BaPdC2O6 in R-3m was studied in hybrid DFT (HSE06), where its calculated band gap equals 0.00 eV.
Os4Pt5 in I4/mmm was studied in hybrid DFT (HSE06), where its calculated band gap equals 0.00 eV.
Within r²SCAN+D3(BJ), C6H12N2O8 in P-1 (at a pressure of 4 GPa) is found to have a calculated band gap of 4.35 eV.
Within TASK, C4H10NO5Re in Pca21 (at 1.5 GPa) is found to have a calculated band gap of 4.37 eV.
Within SOGGA, Lu6Se5 in C2/m (ε_biax = +1.6% in the (001) plane) is found to have a calculated band gap of 0.00 eV.
MgCd2Zn3S6 in P3m1 (ε_biax = +1% in the (11-20) plane) was studied in SCAN0, where its calculated band gap equals 3.37 eV.
Within DFT (r2SCAN), Y5Si2O12 in C2/m (on the lattice of Y5Ge2O12) is found to have a calculated band gap of 0.00 eV.
Within HISS, ordered In0.8Ga0.2As in I-4 (with the lattice vectors of In4GaP5) is found to have a calculated band gap of 1.67 eV. In experiments on In0.8Ga0.2As (alloy, zinc blende, F-43m), the band gap is 0.56 eV (film, 77 K, photoluminescence).
SrNi2Si2 in I4/mmm was studied in DFT (LDA), where its calculated band gap equals 0.00 eV.
Within DFT (PBEsol), V5Ir4Pd in P4/mmm is found to have a calculated band gap of 0.00 eV.
TiRuAs in P-62m was studied in PBEsol+SOC, where its calculated band gap equals 0.00 eV.
NaTaO2 in R3m was studied in DD-r²SCANH, where its calculated band gap equals 2.57 eV.
Fe2Ga2S5 in P63/mmc was studied in PBEsol+DMFT, where its calculated band gap equals 0.00 eV.
Within hybrid DFT (HSE06), Au8Ag2InGa in P2/m is found to have a calculated band gap of 0.00 eV.
Within WC, Pb3Au2Zn2P4 in P-3m1 (sheared by +2.4% between the [11-20] and [0001] axes) is found to have a calculated band gap of 0.00 eV.
Within hybrid DFT (HSE06), Ag2AlFeCl6I2 in P1 (spin polarisation off) is found to have a calculated band gap of 0.00 eV.
C14H14N4O4 in P-1 was studied in DD-r²SCANH, where its calculated band gap equals 4.86 eV.
Within OFR2, C10H10O2S2 in C2/c (ε_biax = +1.5% in the (010) plane) is found to have a calculated band gap of 3.61 eV.
EuIr2Sb2 in I4/mmm was studied in hybrid DFT (HSE06), where its calculated band gap equals 0.00 eV.
Cs2AgAuSe2 in P-6m2 was studied in HSE12, where its calculated band gap equals 0.29 eV.
In2Al3N4Sb in Imm2 was studied in hybrid DFT (HSE06), where its calculated band gap equals 0.00 eV.
MgY2Ni4Si3 in P-4m2 was studied in HSE12, where its calculated band gap equals 0.00 eV.
Within hybrid DFT (HSE06), Zn7CuO8 in P4/mmm (ε_biax = -1% in the (110) plane) (remark: doubtful) is found to have a calculated band gap of 1.05 eV.
Within hybrid DFT (HSE06), SbO2 in C2/c (with the lattice vectors of BiO2) is found to have a calculated band gap of 2.78 eV. As measured, unstrained SbO2 (Pna21) has a band gap of 3.26 eV (powder, UV-vis absorption at room temperature).
Na2BeGeSb2 in P3m1 was studied in hybrid DFT (HSE06), where its calculated band gap equals 1.16 eV.
Within HSE12, Ba2Pd2SeS3 in P-1 is found to have a calculated band gap of 1.72 eV.
Within DFT (r2SCAN), Cd2LuSbO6 in C2/m is found to have a calculated band gap of 2.16 eV.
HfRh4In2Si in P4/mmm (ε_biax = -1% in the (001) plane) was studied in r²SCAN-L, where its calculated band gap equals 0.00 eV.
Rn in Im-3m (at a pressure of 3 GPa) was studied in LAK, where its calculated band gap equals 5.12 eV.
C2H4N2Se2 in P21/c (at a pressure of 2 GPa) was studied in TASK, where its calculated band gap equals 2.22 eV.
CuBi in Pmma was studied in HSE06+D3(BJ), where its calculated band gap equals 0.00 eV. In experiments on CuBi (NiAs type, P63/mmc), the band gap is 0 eV (a metal, no gap).
Within hybrid DFT (HSE06), BiSbO4 in Cmmm is found to have a calculated band gap of 2.01 eV.